Simulation summary

LDA predicts that BaSrZr2O6 (space group P4/mmm, no. 123) has a calculated minimum direct band gap of 3.247 eV.
PW91 gives Hf3TiO8 (space group Cmmm) a calculated minimum direct band gap of 1.750 eV.
WC predicts that MgZnO2 (space group Pmn21) (at 5 GPa) has a calculated minimum direct band gap of 1.890 eV. In experiments on MgZnO2 (alloy, P63mc), the band gap is 4.5 eV (film).
PBEsol gives a 2D sheet of SnBi2Te4 a calculated minimum direct band gap of 0.966 eV.
r2SCAN predicts that Mg2GeSiO6 (space group Cc, no. 9) (ε_biax = -1.2% in the (010) plane) has a calculated minimum direct band gap of 4.226 eV.
PBE gives HfZr2SiO8 (space group Amm2, no. 38) a calculated minimum direct band gap of 3.631 eV.
PBE gives MgZn4O5 (space group R3m, no. 160) (ε_biax = +3% in the (0001) plane) a calculated minimum direct band gap of 0.863 eV. In experiments on Zn0.8Mg0.2O (alloy, Fm-3m), the smallest direct gap is 4.73 eV (film, abstract says band gap).
LDA predicts that cubic RbCaF3 has a calculated minimum direct band gap of 6.698 eV. Experimentally, it has a band gap of 10.9 eV.
HSE06 predicts that Al6P5As (space group Pm) has a calculated minimum direct band gap of 2.167 eV.
HSE06 gives alpha-BiI (space group C2/m, no. 12) a calculated minimum direct band gap of 1.192 eV. Experimentally, it has a band gap of 0.17 eV (roughly, a direct gap, at 80 K, by angle-resolved photoemission, on a single crystal).
MS2 gives wurtzite ZnS (+0.5% [0001] uniaxial strain) a calculated minimum direct band gap of 2.542 eV. Experiment gives unstrained ZnS (2H, P63mc) a band gap of 3.91 eV (2 K, gap at Gamma).
LAK predicts that Ag2TaNbO6 (space group R3, no. 146) (using the Na2TaNbO6 cell parameters) has a calculated minimum direct band gap of 2.401 eV.
r2SCAN predicts that ScInN2 (space group R-3m, no. 166) (ε_biax = +3% in the (10-10) plane) has a calculated minimum direct band gap of 2.547 eV.
HSE06@PBE predicts that Cd2ZnSeTe2 (space group Imm2, no. 44) (strained +2.25% in shear between [010] and [001]) has a calculated minimum direct band gap of 1.487 eV.
AM05 gives ScInAl2N4 (space group P3m1, no. 156) a calculated minimum direct band gap of 1.632 eV.
GW (G0W0 from LDA) predicts that YSeH (space group P-6m2, no. 187) (ε_biax = +1% in the (0001) plane) has a calculated minimum direct band gap of 2.849 eV.
GW (G0W0 from PBEsol) predicts that BaSrTiHfO6 (space group I-4, no. 82) has a calculated minimum direct band gap of 4.330 eV.
PBE+D3(BJ) gives InGaSeTe (space group P-6m2, no. 187) a calculated minimum direct band gap of 0.308 eV.
rVV10 predicts that ZrI4 (space group P2/c, no. 13) (+2.4% uniaxial deformation along [100], cell otherwise fixed) has a calculated minimum direct band gap of 1.770 eV.
HSEsol predicts that CdZnSe2 (space group P3m1, no. 156) has a calculated minimum direct band gap of 1.655 eV. Measurements on CdZnSe2 (alloy, F-43m) find a band gap of 2.1 eV (experimental value quoted from Adachi's 2009 compilation).
GW (G0W0 from PBEsol) predicts that Al3PAs2 (space group P3m1, no. 156) (ε_biax = +0.5% in the (0001) plane) has a calculated minimum direct band gap of 2.913 eV.
PBE predicts that Zn4SSe2Te (space group Pmm2, no. 25) (+1% [100] uniaxial strain) has a calculated minimum direct band gap of 1.124 eV.
B3LYP gives orthorhombic Na2CrO4 (space group Cmcm, no. 63) (remark: doubtful) a calculated minimum direct band gap of 4.489 eV.
HSE06@PBE predicts that In5AlN6 (space group Cm, no. 8) has a calculated minimum direct band gap of 1.098 eV.
HSE06@PBE gives wurtzite CdTe (space group P6_3mc, no. 186) a calculated minimum direct band gap of 1.485 eV. In the lab, CdTe (P63mc) shows a band gap of 1.47 eV (film, UV-Vis absorption).
GW (G0W0 from PBEsol) predicts that HfSi3O8 (space group Cmmm, no. 65) has a calculated minimum direct band gap of 5.604 eV.
HSE06 predicts that Zn3SSe2 (space group Cmcm) has a calculated minimum direct band gap of 1.536 eV.
PBE0 gives Mg2AlTaO6 (space group P4/mmm) a calculated minimum direct band gap of 4.778 eV.
HSE06 gives ZrTiO4 (space group Cmmm, no. 65) (ε_biax = +1.6% in the (100) plane) a calculated minimum direct band gap of 3.755 eV. In the lab, unstrained ZrTiO4 (alloy, Pbcn) shows a band gap of 3.65 eV (diffuse reflectance at room temperature).
PBEsol gives Hf2Sn2S7Se (space group Cm, no. 8) (+2% [001] uniaxial strain) (remark: doubtful: the gap is so narrow that the bands may be crossed or inverted) a calculated minimum direct band gap of 0.077 eV.
PBEsol predicts that BaSrTiZrO6 (space group F-43m, no. 216) has a calculated minimum direct band gap of 2.403 eV.
GW (G0W0 from PBE) gives rock-salt ZnO (space group Fm-3m, no. 225) (+2% uniaxial deformation along [110], cell otherwise fixed) a calculated minimum direct band gap of 3.121 eV. In the lab, unstrained ZnO (P63mc) shows a band gap of 3.2 eV (bulk).